Hf5 N5 O2 (C2/m) by r2SCAN meta-GGA => DOS near E_F (about ±0.4 eV) 0.101 states/eV per atom
Co1 Ni1 Pd1 Ru1 (Pmmm) by GGA-PBE => DOS near E_F (about ±0.2 eV) 1.309 states/eV per atom, spin polarisation near the Fermi level -17.26 %, largest atomic spin magnetic moment 1.828 μB
N8 Si3 Zr3 (Imm2) by GGA-PBE => ρ 4.676 g cm⁻³, avg. NN distance r_NN 1.810 Å, lattice parameter along the a axis 6.379 Å, b-axis length 6.953 Å, c-axis lattice parameter 7.526 Å, average distance from the Zr site to its first coordination shell 2.215 Å
NaLaZr2O6 (Cm) by WC (remark: doubtful: it includes the strain energy of another functional's geometry) => formation energy from the elements -3.24 eV atom⁻¹
β-potassium carbonate (C2/c) by GGA-PBE => electron band mass 0.60 mₑ
Al1 Ga1 In2 Sb4 (R3m) by PET-MAD-S 1.6 (machine-learned potential) => bulk elastic modulus 45 GPa
B2 rhodium aluminide (Pm3̄m) by GGA-PBE => bulk elastic modulus 197 GPa
W3MoB8 (P3m1), +1.6% uniaxial strain along [0001] by rSCAN => DOS near E_F (about ±0.4 eV) 0.287 states/eV per atom
Fe1 Pd1 (C2/m), on the lattice of NiFe by GGA-PBEsol => magnetic moment 1.44 Bohr magnetons per atom [measured: unstrained Fe0.5Pd0.5 (alloy, Fm-3m): saturation moment per atom 1.604 μB]
tungsten disulfide (WS₂) (P6₃/mmc), +1% biaxial strain in the (0001) plane, other dimensions held by PBE+D3(BJ) => lowest ω_opt(Γ) (< 0 if imaginary) 28.95 cm⁻¹, average electronic part of the relative permittivity 11.65 [measured: unstrained WS2 (3R, R3m): electronic permittivity 6.8 (along c, from reflectance at 0.83 um, at liquid-nitrogen temperature)]
O2 Sn1 Zn1 (P4mm) by r²SCAN+rVV10 => lattice parameter along the a axis 3.820 Å, c-axis lattice parameter 4.569 Å, ρ 5.382 g cm⁻³, avg. NN distance r_NN 2.044 Å, smallest first-neighbour distance of oxygen 1.993 Å, longest O–neighbour distance in the first coordination sphere 2.197 Å
zinc-blende ZnTe by GGA-PBE => lattice parameter along the a axis 6.182 Å, ρ 5.426 g cm⁻³, avg. NN distance r_NN 2.677 Å, smallest first-neighbour distance of tellurium 2.677 Å, longest Te–neighbour distance in the first coordination sphere 2.677 Å [measured: a = 6.1 Å (cubic), density 5.51 g/cm³ (300 K)]
Pb2SiN4 (Imma) by GGA-PBE (remark: doubtful: it includes the strain energy of another functional's geometry) => formation energy from the elements 0.54 eV atom⁻¹
SnSiC2 (P63mc), -1.6% biaxial strain in the (0001) plane by GGA-PBE => energy relative to the unstrained structure 8.791 meV atom⁻¹, average of the two in-plane principal stresses (tension taken as positive) -6.710 GPa
Ni1 Ti2 (Fd3̄m) by GGA-PBEsol (remark: doubtful: the average over energy may be far from the value at the Fermi level itself, and can even change the other way) => DOS near E_F (about ±0.4 eV) 1.465 states/eV per atom
Al1 In1 N2 (P3m1) by BLYP+D3 => theoretical minimum direct band gap 0.540 eV [measured: Al0.5In0.5N (alloy, wurtzite, P63mc): optical gap 2.56 eV (film, sputtered on sapphire, degenerate n-type 10^20-10^21 cm-3, Burstein-Moss shifted)]